Computed values

At the r2SCAN+rVV10 level, Al2Se2S [#8] shows a volume of 21.8 Å³ per atom.
According to r2SCAN, CdSc2ZrO [#123] has a volume of 17.5 Å³ per atom.
According to HSE06, Ba4Zr3PbO12 [#229] has a volume of 14.9 Å³ per atom.
At the SevenNet-l3i5 (machine-learned potential) level, HfAl2 [#65] shows a volume of 17.8 Å³ per atom.
At the LDA level, InB3N3P [R3m] shows a volume of 9.3 Å³ per atom.
At the PBEsol level, In3Al3NP5 [P3m1] shows a volume of 21.1 Å³ per atom.
At the PET-MAD-S 1.6 (machine-learned potential) level, Lu4S4TeSe [#12] shows a volume of 26.8 Å³ per atom.
According to PBEsol, Ba2ZnAsP [Ima2] has a volume of 28.5 Å³ per atom.
According to optB88-vdW, Li2NaInCl6 [#146] has a volume of 22.2 Å³ per atom.
When CuGaO2 (R-3m) is measured, the volume is 11.32 Å³/atom (diffraction). According to PET-OMat-S+D3(BJ) (machine-learned potential), delafossite copper(I) gallium oxide [#166] has a volume of 11.1 Å³ per atom.
According to r2SCAN+rVV10, Nb2IrCo3 [#166] has a volume of 13.2 Å³ per atom.
At the r2SCAN level, RhAuCuZn [#47] shows a volume of 13.9 Å³ per atom.
According to PET-MAD-S 1.6 (machine-learned potential), HgBe2S2Te [P3m1] has a volume of 20.2 Å³ per atom.
According to BEEF-vdW, SrYAu2Ga2 [#164] has a volume of 23.8 Å³ per atom.
According to LDA, ZnSiN2 [R-3m] (+1% uniaxial strain along [11-20]) has a volume of 8.4 Å³ per atom.
According to MACE-MPA-0 (machine-learned potential), Hf2Nb2CN3 [#65] has a volume of 11.5 Å³ per atom.
At the PET-OMat-S (machine-learned potential) level, AuGeAs2 [#12] shows a volume of 20.7 Å³ per atom.
According to SevenNet-0 (machine-learned potential), ScZn2BiO6 [R3] has a volume of 12.2 Å³ per atom.
At the PBEsol level, Pb5SSe3Te [#107] shows a volume of 29.0 Å³ per atom.
According to HSE06, Rh2Zn4GeSi [#187] has a volume of 14.9 Å³ per atom.
As measured, BaH2 (Pnma) has a volume of 18.54 Å³/atom (diffraction). At the PBEsol level, BaH2 [Pnma] shows a volume of 17.5 Å³ per atom.
According to LDA, LaCeY6Ag4 [#139] (remark: doubtful) has a volume of 24.3 Å³ per atom.
At the TM level, RbIrSe2 [#160] shows a volume of 23.8 Å³ per atom.
According to r2SCAN+rVV10, Sn2Pb2S2TeSe [Pm] has a volume of 28.5 Å³ per atom.